[LDA] orthorhombic SiC (Cmmm, No. 65), at 9 GPa: average volume per atom = 13.1 A^3/atom; vs measured: SiC (R3m) at ambient pressure: volume = 10.35 Å³/atom (diffraction)
[HSE06] Cs4BeSb2 (R-3m): calculated bandgap = 1.62 eV
[LAK] orthorhombic CdBiP (I212121, No. 24): D(E) averaged from about 0.2 eV below to about 0.2 eV above EF = 0.015 states/eV per atom
[PBEsol] SnGePb6 (P3m1): calculated bandgap = 0.00 eV
[PBEsol+DMFT] SrNiSi (P4/nmm), +0.5% biaxial strain in the (001) plane: calculated bandgap = 0.00 eV
[r²SCAN] orthorhombic NbWAl (Cmcm, No. 63): calculated bandgap = 0.00 eV
[r²SCAN] monoclinic GaAl3P3Sb (Cm, No. 8), at 1 GPa (remark: without LO-TO splitting): ω_max(Γ) = 431 cm-1
[r²SCAN+SOC] TiAu2Al (P63/mmc): average volume per atom = 17.1 A^3/atom
[SCAN] Al2Ni3As (R-3m) (remark: doubtful: the average over energy may be far from the value at the Fermi level itself, and can even change the other way): D(E) averaged from about 0.2 eV below to about 0.2 eV above EF = 0.415 states/eV per atom
[HSE06] Ga2O3 (R3m): calculated bandgap = 3.72 eV; vs measured: Ga2O3 (β, C2/m): band gap = 4.7 eV (approximate)
[PBEsol] orthorhombic PdPtSi2 (Pmc21, No. 26): Debye characteristic temperature from elastic data = 370.0 K
[HSE06] GaAl3PAs3 (Cm): heat of formation = -0.60 eV atom⁻¹
[r²SCAN] orthorhombic NaScH4 (Cmcm, No. 63): lowest optical phonon frequency at Γ (imaginary shown as negative) = -330.9 cm-1, one-third of the trace of the high-frequency dielectric tensor = 4.202, directionally averaged long-wavelength refractive index = 2.050
[B1WC] Pb4CdSnSe6 (P-3m1): calculated bandgap = 0.79 eV
[PBEsol] tetragonal SrHg2Ge2 (I4/mmm, No. 139): average volume per atom = 24.1 A^3/atom
[r²SCAN] rhombohedral InGaZnO4 (R3m, No. 160), -0.75% uniaxial strain along [1-100] (remark: without LO-TO splitting): ω_max(Γ) = 648 cm-1